Calculated properties

compound & symmetry & system & method & remark & result & observed \\
\hline
triclinic NaMnO₂ & P1̄ & -3% biaxial strain in (001), no Poisson relaxation & GGA-PBEsol & - & net magnetization 0.00 μB per atom & - \\
wurtzite CdSe & - & wurtzite-type initial configuration & GGA-PBEsol & - & mean atomic volume 28.1 Å3/atom & volume 28.05 Å³/atom (diffraction) \\
Al3BN4 & P3m1 & - & GW (G0W0 from PBEsol) & - & calculated direct band gap 6.088 eV & - \\
tetragonal HfSiO₄ & I4̄m2 & +1.5% biaxial strain in (001), no Poisson relaxation & LDA & - & static εr 22.6 & unstrained HfSiO4 (I41/amd): static permittivity 9.71 (powder, LCR meter at 1 MHz) \\
monoclinic TaRuSe₄ & P2₁/c & - & GGA-PBE & - & D_calc 8.327 g/cm^3; mean NN distance 2.518 Å; a 6.263 Å; lattice parameter b 6.148 Å; lattice constant c 6.193 Å; ∠(a, c) of the conventional cell 90.61 deg & - \\
trigonal BaSnCO & P3m1 & under an applied pressure of 1 GPa & SevenNet-0 (machine-learned potential) & - & mean atomic volume 20.1 Å3/atom & - \\
lonsdaleite Si & - & +1% [11̄00] uniaxial strain, lateral dimensions fixed & GGA-PBEsol & - & strain energy per atom 1.098 meV/atom; uniaxial stress σ (positive in tension) 1.824 GPa & - \\
monoclinic La₂YScO₆ & Pm & - & GGA-PBE & - & calculated direct band gap 3.618 eV & - \\
Ta3CN2 & Amm2 & +1.5% uniaxial strain along [010] & GGA-PBEsol & - & mean density of states in a window of roughly ±0.4 eV centred on EF 0.230 states/eV per atom; strain energy per atom 3.050 meV/atom; uniaxial stress σ (positive in tension) 6.048 GPa & - \\
triclinic H₂PbAlO₂F₃ & P1̄ & - & CHGNet 0.3.0 (machine-learned potential) & - & mean atomic volume 11.5 Å3/atom & volume 11.03 Å³/atom (diffraction) \\
trigonal In₂AlAs₂Sb & P3m1 & (0001) biaxial strain, ε = -0.8% & r²SCAN & - & strain energy per atom 1.375 meV/atom; avg. in-plane stress (+ = tension) -0.956 GPa & - \\
paraelectric LiNbO₃ & - & (112̄0) biaxial strain, ε = +1% & PET-OMat-S (machine-learned potential) & - & strain energy per atom 2.043 meV/atom; avg. in-plane stress (+ = tension) 2.918 GPa & - \\
HfO2 & P3121 & - & r²SCAN & - & D_calc 4.793 g/cm^3; mean NN distance 1.937 Å; a 6.127 Å; lattice constant c 6.730 Å; closest interatomic contact involving hafnium 1.937 Å & HfO2 (tetragonal, P42/nmc): density 10 g/cm³ \\
SiGeC14 & Imm2 & - & WC & - & calculated band gap 1.47 eV & - \\
KSe3Cl & R3m & - & GGA-PBEsol & doubtful & mean electronic dielectric constant ε∞ 5.472; orientationally averaged refractive index in the long-wavelength limit 2.339 & - \\
Si8Ge7C & F-43m & - & r²SCAN & doubtful: it includes the strain energy of another functional's geometry & formation energy from the elements 0.15 eV per atom & - \\
Sn2C3Si3 & P3m1 & - & RPBE & - & mean atomic volume 16.0 Å3/atom & - \\
cubic ordered Sn₀.₅Si₀.₅O₂ & F4̄3m & - & r²SCAN & - & polycrystalline shear modulus in the Voigt-Reuss-Hill approximation 23.61 GPa; E_VRH 66.37 GPa; elastic stiffness coefficient c11 132.9 GPa; elastic stiffness coefficient c12 108.7 GPa; elastic stiffness coefficient c44 36.87 GPa & - \\
trigonal TaPtS₂Se₂ & P3̄m1 & (0001) biaxial strain, ε = -1% & MS2 & - & calculated band gap 0.00 eV & - \\
hexagonal ZrSiC₂ & P6₃mc & (0001) biaxial strain, ε = +1.2% & PET-OMAD-S+D3(BJ) (machine-learned potential) & - & mean atomic volume 13.2 Å3/atom & - \\
orthorhombic TiWSn₄ & Fdd2 & (001) biaxial strain, ε = +1.5% & GGA-PBEsol & - & distance from W to its farthest first-shell neighbor 2.936 Å; lattice strain perpendicular to the (001) planes -1.026 % & - \\
hexagonal TiCu & P6̄m2 & under an applied pressure of 5 GPa & RPBE & - & mean atomic volume 14.4 Å3/atom & TiCu (P4/mmm) at ambient pressure: volume 14.08 Å³/atom (diffraction) \\
rhombohedral ordered AlP₀.₅As₀.₅ & R3m & (0001) biaxial strain, ε = +1% & GW (G0W0 from PBE) & - & calculated direct band gap 2.931 eV & - \\
alpha-quartz GeO₂ & - & - & r²SCAN & - & polycrystalline shear modulus in the Voigt-Reuss-Hill approximation 27.14 GPa; E_VRH 66.78 GPa; elastic stiffness coefficient c11 62.05 GPa; elastic stiffness coefficient c12 23.85 GPa; elastic stiffness coefficient c13 25.22 GPa & C11 64 GPa (single crystal, Brillouin scattering), C12 22 GPa (single crystal, Brillouin scattering), C13 32 GPa (single crystal, Brillouin scattering); GeO2 (amorphous): shear modulus 18 GPa, Young's modulus 43 GPa \\